Simulation summary

With LDA, we obtain for rhombohedral AgMo [R-3m] a N(E) within ~0.2 eV of E_F of 0.744 states/eV per atom and an average Fermi velocity of 5.953 10⁵ m/s.
Calculations on tetragonal MoO2 with LDA (remark: doubtful: the run may have ended in a false, metastable or unconverged electronic or spin state) yield a N(E) within ~0.2 eV of E_F of 1.208 states/eV per atom.
Calculations on tetragonal PbPt5P [P4/mmm] with PBEsol yield a N(E) within ~0.2 eV of E_F of 0.354 states/eV per atom, a Voigt–Reuss–Hill shear modulus of 24.34 GPa, an E_VRH of 70.18 GPa, a stiffness matrix element C11 of 270.6 GPa, a stiffness matrix element C12 of 224.6 GPa and a stiffness matrix element C13 of 136.6 GPa.
Calculations on RbAuF4 [P4/mmm] (at 2.5 GPa) with MS0 yield a N(E) within ~0.2 eV of E_F of 0.143 states/eV per atom.
Calculations on rhombohedral Cu2Pd4YSi [R-3m] (biaxially strained by +1.5% in the (0001) plane, cell otherwise fixed) with PBEsol yield a N(E) within ~0.2 eV of E_F of 0.478 states/eV per atom, an elastic strain energy of 7.214 meV per atom and a direction-averaged in-plane stress σ_ip (positive for tension) of 4.984 GPa.
With PBEsol, we obtain for tetragonal Al2Pd5U [I4/mmm] (biaxially strained by +0.75% in the (110) plane) a N(E) within ~0.2 eV of E_F of 1.143 states/eV per atom, a spin polarization ratio near the Fermi energy of 79.31 %, an elastic strain energy of 1.126 meV per atom and a direction-averaged in-plane stress σ_ip (positive for tension) of 1.601 GPa.
Calculations on tetragonal Al3CuRh [I4mm] with PBEsol yield a N(E) within ~0.2 eV of E_F of 0.387 states/eV per atom.
With HSE06, we obtain for orthorhombic Mo5Al [Cmmm] a N(E) within ~0.2 eV of E_F of 0.656 states/eV per atom, a Voigt–Reuss–Hill shear modulus of 106.6 GPa, an E_VRH of 279.3 GPa, a polycrystalline Poisson's ratio ν (Hill average) of 0.310, an isotropic aggregate V_P of 6.487 km s⁻¹ and a v_t (polycrystal) of 3.406 km s⁻¹.
With GW (G0W0@PBE), we obtain for cubic PdCo [Pm-3m] a N(E) within ~0.2 eV of E_F of 1.778 states/eV per atom and a spin polarization ratio near the Fermi energy of -84.25 %.
With r²SCAN, we obtain for hexagonal Bi2ZnHf6 [P-62m] a N(E) within ~0.2 eV of E_F of 0.413 states/eV per atom.
With r²SCAN, we obtain for monoclinic Cd3Sn2Se2Te3 [C2/m] (same cell size and shape as Sn2Ge3Se2Te3) a N(E) within ~0.2 eV of E_F of 0.086 states/eV per atom.
Calculations on WSnTe4 [Cm] with HSE06 yield a N(E) within ~0.2 eV of E_F of 0.409 states/eV per atom.
With OFR2, we obtain for tetragonal PdSrSb3 [I4mm] a N(E) within ~0.2 eV of E_F of 0.408 states/eV per atom.
With HSE03, we obtain for tetragonal Ga3AgFe2 [P4/mmm] (remark: doubtful: it relaxed to a cell whose proportions differ from the given one's by over 8%) a N(E) within ~0.2 eV of E_F of 0.285 states/eV per atom, a spin polarization ratio near the Fermi energy of -14.90 % and a maximum spin magnetic moment on a single atom of 2.761 μB.
With LDA, we obtain for hexagonal IrTiGe [P-6m2] a N(E) within ~0.2 eV of E_F of 0.616 states/eV per atom, an average Fermi velocity of 4.561 10⁵ m/s, a Voigt–Reuss–Hill shear modulus of 85.23 GPa, an E_VRH of 226.7 GPa, an energy per atom referenced to the Pnma structure of -6.82 meV per atom and a polycrystalline Poisson's ratio ν (Hill average) of 0.330.
Calculations on tetragonal Cu2MoHf5 [I4/mmm] with r²SCAN yield a N(E) within ~0.2 eV of E_F of 0.984 states/eV per atom.
With vdW-DF-cx, we obtain for monoclinic NbTa3N5 [Cm] a N(E) within ~0.2 eV of E_F of 0.185 states/eV per atom.
With HSE06, we obtain for MAX-phase GaMo2C a N(E) within ~0.2 eV of E_F of 0.427 states/eV per atom.
With optB88-vdW, we obtain for WGe2 [Fddd] a N(E) within ~0.2 eV of E_F of 0.483 states/eV per atom.
Calculations on rhombohedral Al2Co4NiCr [R-3m] with optB88-vdW yield a N(E) within ~0.2 eV of E_F of 0.971 states/eV per atom, a spin polarization ratio near the Fermi energy of 36.26 % and a maximum spin magnetic moment on a single atom of 1.553 μB.
Calculations on orthorhombic CuSc3O [Cmcm] with PBEsol yield a N(E) within ~0.2 eV of E_F of 0.864 states/eV per atom.
With LDA, we obtain for B20-type MnGe (uniaxial [001] strain of -1.5%) a N(E) within ~0.2 eV of E_F of 0.498 states/eV per atom, a spin polarization ratio near the Fermi energy of -8.85 % and a maximum spin magnetic moment on a single atom of 2.218 μB. As measured, unstrained MnGe (B20, P213) has an ordered moment of 1.81 μB (for Mn, neutron powder diffraction).
With LDA, we obtain for CrCo5 [P4/mmm] a N(E) within ~0.2 eV of E_F of 1.450 states/eV per atom, a spin polarization ratio near the Fermi energy of -24.04 % and a maximum spin magnetic moment on a single atom of 1.503 μB.
With r²SCAN, we obtain for tetragonal Ga2HgNiSr [P4/mmm] a N(E) within ~0.2 eV of E_F of 0.523 states/eV per atom.
With r²SCAN-L, we obtain for Hf3Mo2C2N3 [R3m] (at 5 GPa) a N(E) within ~0.2 eV of E_F of 0.366 states/eV per atom.
With BEEF-vdW, we obtain for orthorhombic PtHf3 [Cmcm] a N(E) within ~0.2 eV of E_F of 1.135 states/eV per atom.
Calculations on monoclinic Al2NiCo3 [Cm] with HSE06 yield a N(E) within ~0.2 eV of E_F of 0.243 states/eV per atom, a spin polarization ratio near the Fermi energy of -9.38 % and a maximum spin magnetic moment on a single atom of 1.842 μB.
Calculations on orthorhombic PtRu3 [Imm2] ([100], [010] shear strain component = +4.5%) with vdW-DF-cx yield a N(E) within ~0.2 eV of E_F of 1.075 states/eV per atom and an average Fermi velocity of 3.817 10⁵ m/s.
Calculations on LiMoPO [Pmma] (-2.4% biaxial strain in the (100) plane) with PBEsol (remark: doubtful: the k-mesh, or the interpolation on it, may be too coarse) yield a N(E) within ~0.2 eV of E_F of 0.630 states/eV per atom.
With SCAN+rVV10, we obtain for trigonal In3Cu4Co [P3m1] a N(E) within ~0.2 eV of E_F of 0.439 states/eV per atom, a spin polarization ratio near the Fermi energy of -33.16 % and a maximum spin magnetic moment on a single atom of 1.994 μB.
With PBEsol, we obtain for monoclinic SnAgAu4 [C2/m] a N(E) within ~0.2 eV of E_F of 0.242 states/eV per atom.
Calculations on cubic CoTa [Pm-3m] (biaxially strained by -1% in the (001) plane) with r²SCAN+SOC (remark: not the ground state) yield a N(E) within ~0.2 eV of E_F of 0.319 states/eV per atom, a maximum spin magnetic moment on a single atom of 1.635 μB and a max. abs. orbital moment on a single atom of 0.090 μB.